DFT results

r2SCAN with independent particles and G0W0's gap, at long wavelengths gives α-Al2O3 (R-3c) (on the r2SCAN structure) an index of refraction (n) of 1.66 and an optical anisotropy Δn of 0.00901. In the lab, it shows a refractive index of 1.755 (sapphire, single crystal, at 1010 nm, slightly birefringent) and a size of the birefringence of 0.008 (corundum, ruby and sapphire varieties).
HSE gives orthoferrite TbFeO3 (r2SCAN+U relaxed structure) (remark: on the structure from r²SCAN+U, of the electrons alone, at long wavelengths) an index of refraction (n) of 2.24 and an optical anisotropy Δn of 0.0489.
LDA gives Ba3NiTa2O9 (P-3m1) (remark: of the electrons alone, at long wavelengths) an index of refraction (n) of 2.41 and an optical anisotropy Δn of 0.00120.
LDA predicts that villiaumite (NaF) (remark: of the electrons alone, at long wavelengths) has an index of refraction (n) of 1.39 and an optical anisotropy Δn of 0.000. When NaF (Fm-3m) is measured, the refractive index is 1.325 (NaCl structure, at 589 nm, 298 K).
HSE gives sillenite Bi12GeO20 (r2SCAN-optimized structure) (remark: on the structure from r²SCAN, of the electrons alone, at long wavelengths) an index of refraction (n) of 2.32 and an optical anisotropy Δn of 0.000. Experimentally, it has a refractive index of 2.55.
r²SCAN gives hardystonite (Ca2ZnSi2O7) (cell and ions relaxed in r2SCAN+rVV10) (remark: of the electrons alone, at long wavelengths) an index of refraction (n) of 1.70 and an optical anisotropy Δn of 0.00912. When it is measured, the refractive index is 1.67 (hardystonite, at 589 nm, in the basal plane).
GGA-PBEsol predicts that InI (Cmcm) (remark: of the electrons alone, at long wavelengths) has an index of refraction (n) of 3.34 and an optical anisotropy Δn of 0.348.
r²SCAN predicts that calciotantite (CaTa4O11) (using r2SCAN+D4 cell and atomic positions) (remark: of the electrons alone, at long wavelengths) has an index of refraction (n) of 2.18 and an optical anisotropy Δn of 0.0577.
r²SCAN gives chalcopyrite-type ZnSiP2 (remark: of the electrons alone, at long wavelengths) an index of refraction (n) of 3.06 and an optical anisotropy Δn of 0.0211. Measurements on it find a refractive index of 3.31 (at 600 nm, in the basal plane, 300 K) and a size of the birefringence of 0.0065 (at 2066 nm, 77 K).
HSE gives CoGa2O4 (Imma) (on the r2SCAN+rVV10 structure) (remark: on the structure from r²SCAN+rVV10, of the electrons alone, at long wavelengths) an index of refraction (n) of 1.97 and an optical anisotropy Δn of 0.0225. As measured, CoGa2O4 (spinel, Fd-3m) has a refractive index of 1.98 (single crystal, at 800 nm, ellipsometry).
r2SCAN with independent particles and HSE06's gap, at long wavelengths gives cubic GaP (r2SCAN-optimized structure) an index of refraction (n) of 2.97 and an optical anisotropy Δn of 0.000. Experimentally, it has a refractive index of 3.31 (visible).
r2SCAN+U with independent particles and HSE06's gap, at 589 nm gives Y3Fe5O12 garnet (r2SCAN+U relaxed structure) an index of refraction (n) of 2.16 and an optical anisotropy Δn of 0.000. Experimentally, it has a refractive index of 2.22 (single crystal, at 1153 nm).
GGA-PBEsol gives rock-salt BaS (Fm-3m) (cell and ions relaxed in r2SCAN+rVV10) (remark: on the structure from r²SCAN+rVV10, of the electrons alone, at long wavelengths) an index of refraction (n) of 2.22 and an optical anisotropy Δn of 0.000. In the lab, it shows a refractive index of 2.155 (B1, rock salt, at 589 nm).
BLYP predicts that wolframite-type MnMoO4 (remark: of the electrons alone, at long wavelengths) has an index of refraction (n) of 3.44 and an optical anisotropy Δn of 0.821. Experimentally, MnMoO4 (C2/m) has a refractive index of 2.11 (mean index, strongly birefringent).
r2SCANh gives PbF2 (Fm-3m) (remark: of the electrons alone, at long wavelengths) an index of refraction (n) of 1.75 and an optical anisotropy Δn of 0.000. Measurements on it find a refractive index of 1.73 (cubic, at 2000 nm).
BLYP gives Pb5(PO4)3Cl (P63/m) (remark: of the electrons alone, at long wavelengths) an index of refraction (n) of 2.03 and an optical anisotropy Δn of 0.00348. When it is measured, the refractive index is 2.058 (pyromorphite, at 589 nm) and the size of the birefringence is 0.01 (pyromorphite, at 589 nm, uniaxial negative).
r²SCAN predicts that chalcopyrite ZnSnP2 (I-42d) (remark: of the electrons alone, at long wavelengths) has an index of refraction (n) of 3.25 and an optical anisotropy Δn of 0.00395.
GGA-PBE gives catangasite (Ca3Ga3TaSi2O14) (remark: of the electrons alone, at long wavelengths) an index of refraction (n) of 1.87 and an optical anisotropy Δn of 0.0775.
revPBE predicts that BaFeF4 (Cmc21) (remark: of the electrons alone, at long wavelengths) has an index of refraction (n) of 1.62 and an optical anisotropy Δn of 0.0784.
LDA predicts that zinc-blende InP (remark: of the electrons alone, at long wavelengths) has an index of refraction (n) of 3.41 and an optical anisotropy Δn of 0.000. Experiment gives InP (F-43m) a refractive index of 3.05 (at 10000 nm).
GGA-PBE gives rynersonite (CaTa2O6) (remark: of the electrons alone, at long wavelengths) an index of refraction (n) of 2.21 and an optical anisotropy Δn of 0.210.
PBE0 gives BaY2ZnO5 (Pnma) (remark: of the electrons alone, at long wavelengths) an index of refraction (n) of 1.99 and an optical anisotropy Δn of 0.0170.
PBE0 gives NdPO4 (P21/c) (remark: of the electrons alone, at long wavelengths) an index of refraction (n) of 1.78 and an optical anisotropy Δn of 0.0664. Measurements on it find a refractive index of 1.795 (monazite, at 589 nm, middle principal value, natural mineral).
GGA-PBEsol gives beryllonite (NaBePO4) (remark: of the electrons alone, at long wavelengths) an index of refraction (n) of 1.60 and an optical anisotropy Δn of 0.0110. When it is measured, the refractive index is 1.56 (beryllonite, mean of principal indices) and the size of the birefringence is 0.009 (beryllonite, single crystal, at 589 nm).
PBE0 predicts that rock-salt LiBr (Fm-3m) (remark: of the electrons alone, at long wavelengths) has an index of refraction (n) of 1.80 and an optical anisotropy Δn of 0.000. When it is measured, the refractive index is 1.783 (cubic, single crystal, at 589 nm, 298 K).
PBE+D3 gives grossular (Ca3Al2Si3O12) (remark: of the electrons alone, at long wavelengths) an index of refraction (n) of 1.80 and an optical anisotropy Δn of 0.000. Experiment gives it a refractive index of 1.74 (grossular garnet, at 589 nm, approximate).
B3LYP predicts that α-Bi2O2(SeO3) (Aem2) (remark: of the electrons alone, at long wavelengths) has an index of refraction (n) of 2.04 and an optical anisotropy Δn of 0.132.
LDA gives Li3BO3 (P21/c) (remark: of the electrons alone, at long wavelengths) an index of refraction (n) of 1.65 and an optical anisotropy Δn of 0.0754.
r2SCANh predicts that ZrSe3 (P21/m) (remark: of the electrons alone, at long wavelengths) has an index of refraction (n) of 2.81 and an optical anisotropy Δn of 0.687.
PBEsol+U gives ZnCr2O4 (Fd-3m) (remark: of the electrons alone, at long wavelengths, on the crystal relaxed again in that) an index of refraction (n) of 2.26.
revPBE gives cubic perovskite RbMnF3 (remark: of the electrons alone, at long wavelengths) an index of refraction (n) of 1.59 and an optical anisotropy Δn of 0.000. In the lab, it shows a refractive index of 1.478 (at 589 nm).
PBE0 predicts that calcite (CaCO3) (remark: of the electrons alone, at long wavelengths) has an index of refraction (n) of 1.59 and an optical anisotropy Δn of 0.158. In the lab, CaCO3 (R-3c) shows a refractive index of 1.59 (powder, mean index) and a size of the birefringence of 0.17 (calcite, single crystal, visible light).